C7 Hf3 Nb2 Ti2 in Imm2 by rSCAN → computed electronic band gap 0.00 eV
Al1 In1 N8 Sc2 Y4 in Pm by HSE → computed electronic band gap 1.62 eV
Mo3 S8 Ti1 in P-6m2, biaxial ε∥ = -3%, (0001) plane by rev-vdW-DF2 → computed electronic band gap 0.00 eV
WMoS4, sheet by GGA-PBEsol → computed electronic band gap 1.70 eV
Zr3WRu2Si3 in Amm2 by MS2 → computed electronic band gap 0.00 eV
Hf2 O6 Pb1 Sr1 in Amm2 by GGA-PBE → computed electronic band gap 3.45 eV
normal spinel Mg2TiO4 by HSE → computed electronic band gap 6.26 eV
hexagonal-diamond Ge, [1-100]–[0001] shear strain: +1.5% by GFN1-xTB (tight binding) → computed electronic band gap 0.00 eV
Ba1 Bi1 Fe1 O6 Sr1 in F-43m, biaxial ε∥ = +2.4%, (001) plane by GGA-PBEsol (remark: not the ground state) → computed electronic band gap 0.00 eV
wurtzite AlAs by HSE06@PBE → computed electronic band gap 2.36 eV [expt.: AlAs (phase not stated): band gap 2.2 eV (at 0 or 4 K)]
WMoO4 in P-6m2, -3% biaxial strain in the (0001) plane by GW (G0W0@PBE) → computed electronic band gap 1.87 eV
Br4 Pd1 Rb2 in P4/mmm by HSE06@PBE → computed electronic band gap 2.74 eV
Ba2 O6 Ti1 Zr1 in P4/mmm, +2% strain applied along the [001] axis by GGA-PBEsol → computed electronic band gap 1.81 eV [expt.: unstrained Ba2 O6 Ti1 Zr1 (alloy, Pm-3m): band gap 3.3 eV (diffuse reflectance)]
Al1 As1 In2 P2 in Imm2, -2% strain applied along the [010] axis by GLLB-SC → computed electronic band gap 2.03 eV
Cs2AgLaCl6 in Fm-3m by HSEsol → computed electronic band gap 5.07 eV
N5 Nb2 Ti3 in R-3m by GGA-PBE → computed electronic band gap 0.00 eV
PtNi3SiGe3 in Pm, +4.5% shear strain between [100] and [010] by PW91 → computed electronic band gap 0.00 eV
Ga1 Ge2 Sb1 Te5 in P3m1, biaxial ε∥ = -1.6%, (0001) plane by r²SCAN → computed electronic band gap 0.00 eV
Ag2 Cd1 Tl1 in Pmm2, -3% strain applied along the [100] axis by GGA-PBE → computed electronic band gap 0.00 eV
Al1 O3 Sc1 in C2/m, biaxial ε∥ = -0.75%, (001) plane by GGA-PBE → computed electronic band gap 4.06 eV
ordered GaSe0.5S0.5 in P-6m2, at a pressure of 2 GPa by HSEsol → computed electronic band gap 1.72 eV
N7 Nb6 Ti1 in R-3m by r²SCAN → computed electronic band gap 0.00 eV
ordered GeS0.5Se0.5, nanosheet, +1% in-plane uniaxial strain perpendicular to the shortest lattice vector by GLLB-SC → computed electronic band gap 1.80 eV
Ge1 Ni2 Pt2 Si3 in Pm, +1.6% axial strain along [010] at fixed cross-section by r²SCAN → computed electronic band gap 0.00 eV